First-principles data

crystal & symmetry & case & theory & remark & result & lab value \\
\hline
Ir4Pd2ZnCuB4 & P1 & - & PET-MAD-S 1.6 (machine-learned potential) & - & modulus of rigidity (Hill average) 74.39 GPa; Young's modulus (Voigt–Reuss–Hill average) 200.4 GPa; highest phonon frequency at q = 0 for the cell used in the calculation 792.8 cm^-1; energy of mixing ΔE$_{mix}$ (reference states: Ir$_{2}$PdCuB$_{2}$ and Ir$_{2}$PdZnB$_{2}$, both in space group Cc) -4.034 meV atom⁻¹ & - \\
Ni & Fm-3m, no. 225 & (001) slab, 15.8 Å thin film & PBE & - & average nearest-neighbour interatomic distance 2.467 Å; slab thickness between the outermost nuclei 13.96 Å; shortest interatomic contact 2.441 Å & - \\
HgCdSTe & R3m & (11-20) surface, 8.7 Å film & revPBE & - & ionization energy 5.23 eV & - \\
SnSTe & P3m1, no. 156 & 2D sheet, 2 ML & LDA & - & average DOS within approximately ±0.2 eV of the Fermi level 0.365 states/eV per atom & - \\
NbHfSe$_{2}$Te$_{2}$ & P2/m, no. 10 & 2D sheet, 2 ML & PBE & - & average DOS within approximately ±0.2 eV of the Fermi level 0.555 states/eV per atom & - \\
HfZr$_{3}$O$_{8}$ & Pmm2, no. 25 & neutral F interstitial defect, 24-site supercell & PBEsol & - & net spin magnetization integrated over the cell 0.997 μ_B; max. atomic spin moment m$_{s}$ 0.088 μ_B & - \\
TaC & - & slab cut parallel to the (11-20) plane, film thickness ~8 Å & AM05 & - & theoretical band gap E$_{g}$ 0.00 eV & - \\
Nb$_{2}$W$_{2}$Mo & C2/m, no. 12 & (100) slab, 6.6 Å thin film & PBE & - & work function φ 4.26 eV & - \\
GaAl$_{3}$N$_{4}$ & Cm, no. 8 & Pb-for-Al substitution (site 2 of 3), +2.4% biaxial strain in the (001) plane ({10-11} of the parent hexagonal lattice), 8.33% Pb doping & PBEsol & - & cell parameter a 11.56 Å; lattice parameter b 3.205 Å; length of lattice vector c 5.457 Å; mean distance between the dopant and its 4 nearest neighbours 2.225 Å; relative change in mean atomic volume 2.068 % & - \\
Bi2Te3 & R-3m & sheet, 2 layers & PBE+D3(BJ) & - & conduction band minimum below the vacuum level 4.40 eV & Bi2Te3 (R-3m): electron affinity 5.2 eV \\
WAl$_{4}$ & I4/m, no. 87 & vanadium-for-W substitution, substitution level 1/5 & PBE & - & average DOS within approximately ±0.4 eV of the Fermi level 0.496 states/eV per atom & - \\
ZnSiN$_{2}$ & P3m1, no. 156 & (11-20) slab, 9.2 Å thin film & PBE & - & theoretical band gap E$_{g}$ 1.02 eV & - \\
PtNiSi$_{2}$ & Pmn2$_{1}$, no. 31 & - & r2SCAN & - & average DOS within approximately ±0.2 eV of the Fermi level 0.251 states/eV per atom & - \\
BN & P-6m2, no. 187 & 2D sheet, 2 ML & rev-vdW-DF2 & - & lowest optical-branch frequency at the BZ center (negative for an imaginary mode) 31.72 cm^-1 & - \\
WGeSi & I4mm, no. 107 & (110) slab, 6.9 Å thin film & PBE & doubtful & average DOS within approximately ±0.2 eV of the Fermi level 0.617 states/eV per atom & - \\
LaGaTe$_{3}$ & P3m1, no. 156 & - & PBE+D3(BJ) & - & theoretical lowest direct bandgap 0.349 eV & - \\
PbS & P6$_{3}$mc, no. 186 & (11-20) slab, 8.2 Å thin film & revPBE & - & ionization energy 4.48 eV & PbS (Fm-3m): ionisation energy 5 eV (photoemission threshold) \\
Pb4TeSSe2 & P4mm & (110) surface, 12.3 Å film & PBE & - & theoretical band gap E$_{g}$ 0.73 eV & - \\
Si5C4Ge & I-4m2 & P substituting for C (site 1 of 2), 25% P & r2SCAN & - & average DOS within approximately ±0.4 eV of the Fermi level 0.098 states/eV per atom & - \\
W$_{3}$Re & Pm-3n, no. 223 & - & PBE & - & E$_{form}$ 0.03 eV atom⁻¹ & - \\
WMoSe$_{4}$ & Pmmn, no. 59 & - & LDA & - & theoretical band gap E$_{g}$ 0.84 eV & Mo0.5W0.5Se2 (monolayer, P63/mmc): optical gap 1.57 eV (monolayer, 300 K, photoluminescence) \\
Lu$_{2}$O$_{3}$ & P-3m1, no. 164 & - & PBEsol & - & volume per atom 12.2 Å3/atom & Lu2O3 (I213): volume 14.02 Å³/atom (diffraction) \\
CoNiB$_{2}$ & Pmn2$_{1}$, no. 31 & (100) slab, 8.9 Å thin film & LDA & - & work function φ 5.59 eV & - \\
Mg$_{2}$Pb & P-3m1, no. 164 & neutral Mg interstitial, 27-atom cell, Mg-rich growth conditions & LAK & doubtful: it includes the strain energy of another functional's geometry & E$_{f}$ 1.38 eV & - \\